First-principles data

| compound | symmetry | system | theory | remark | result | observed |
|---|---|---|---|---|---|---|
| Ag6Au2As | Immm | - | r2SCAN | - | mean atomic volume 17.5 A^3/atom | - |
| Sc4In3Te | Cmmm | - | PET-OMAD-S (machine-learned potential) | - | E_f -0.41 eV per atom | - |
| CdZnNa2As2 | P-4m2 | - | r2SCAN | - | harmonic mean of the directional hole effective masses 0.162 mₑ | - |
| ZrSn | Cmcm | - | PET-OMat-S (machine-learned potential) | - | mean atomic volume 23.4 A^3/atom | - |
| Sn3CuAgNi7 | Imm2 | - | PBEsol | - | mean atomic volume 13.2 A^3/atom | - |
| Al4PtNiRh2 | Amm2 | at 10 gigapascals | HSE06 | - | mean atomic volume 12.6 A^3/atom | - |
| C14H24Sn2 | C2/m | - | rVV10 | - | mean atomic volume 10.7 A^3/atom | - |
| GaHgCl4 | P-1 | +2.4% strain along the [100] axis, no transverse cell relaxation | DD-PBE0 | - | calculated band gap 5.12 eV | - |
| IrSbTe | P213 | +2% biaxial strain parallel to (111) | TM | - | conduction-band effective mass 0.75 mₑ | - |
| SnBe3S3Se | Pmm2 | - | r2SCAN | doubtful | conduction-band effective mass 0.63 mₑ | - |
| PbSnFe | Ima2 | - | HSE06 | - | average DOS within approximately ±0.2 eV of the Fermi level 0.360 states/eV per atom; spin polarization near EF -10.03 %; maximum atom-resolved spin moment 3.064 μ_B | - |
| HfAc2N2S2 | I4/mmm | +3% axial strain in the [001] direction | PBEsol | - | harmonic mean of the directional hole effective masses 0.343 mₑ; energy difference ΔE with respect to the unstrained lattice 7.883 meV per atom; uniaxial stress (tension positive) 4.054 GPa | - |
| Cu2Ni5Mn | I4/mmm | - | PBEsol | - | average DOS within approximately ±0.2 eV of the Fermi level 1.121 states/eV per atom; spin polarization near EF -7.23 %; maximum atom-resolved spin moment 2.994 μ_B | - |
| Bi4AuFe | P2/m | - | PBEsol | - | density ρ 11.89 g/cm3; average distance from each atom to its closest neighbor 2.673 Å; a 6.051 Å; lattice parameter b 3.622 Å; unit cell dimension c 6.939 Å; angle between the a and c axes of the conventional cell 90.32 degrees | - |
| MnCo4Pt | P2/m | - | N12 | - | magnetic moment 1.69 μB per atom | - |
| C16H2Br2F10N4 | P-1 | at 6 gigapascals | r2SCAN+D3(BJ) | - | mean atomic volume 9.9 A^3/atom | C16H2Br2F10N4 (P-1) at ambient pressure: volume = 12.45 Å³/atom (100 K, diffraction) |
| SnGe12Pb3 | Pm | - | SCAN | - | calculated band gap 0.00 eV | - |
| Sr2BiSbO4BrCl | Pm | at 4 GPa | HSE12s | - | calculated direct gap Eg,dir 4.858 eV | - |
| bismuth tungsten oxide | C2/m | -1% biaxial strain parallel to (100) | r2SCAN | - | harmonic mean of the directional hole effective masses 1.955 mₑ; energy difference ΔE with respect to the unstrained lattice 2.535 meV per atom; mean biaxial stress (tension positive) -2.749 GPa | - |
| GaIr3 | Fm-3m | - | PBEsol | - | average DOS within approximately ±0.2 eV of the Fermi level 1.861 states/eV per atom; average Fermi velocity 1.916 10⁵ m/s; spin polarization near EF -7.38 %; maximum atom-resolved spin moment 0.125 μ_B | - |
| Y3NbO7 | Cmcm | +2.4% biaxial strain in the (001) plane, other dimensions held | HSE06 | - | average distance from each atom to its closest neighbor 2.101 Å; minimum first-shell coordination distance d_min of Nb 1.934 Å; d_max from Nb to its first coordination shell 1.990 Å | - |
| Y2O | P-3m1 | - | HSE12s | - | average DOS within approximately ±0.2 eV of the Fermi level 0.876 states/eV per atom; average Fermi velocity 3.431 10⁵ m/s | - |
| Ga2HgCoSr | P4/mmm | - | revTPSS | - | average DOS within approximately ±0.2 eV of the Fermi level 0.598 states/eV per atom | - |
| Ni2Co4Fe2Mn | P3m1 | in the MnFe2Co4Pd2 lattice | rVV10 | - | calculated band gap 0.00 eV | - |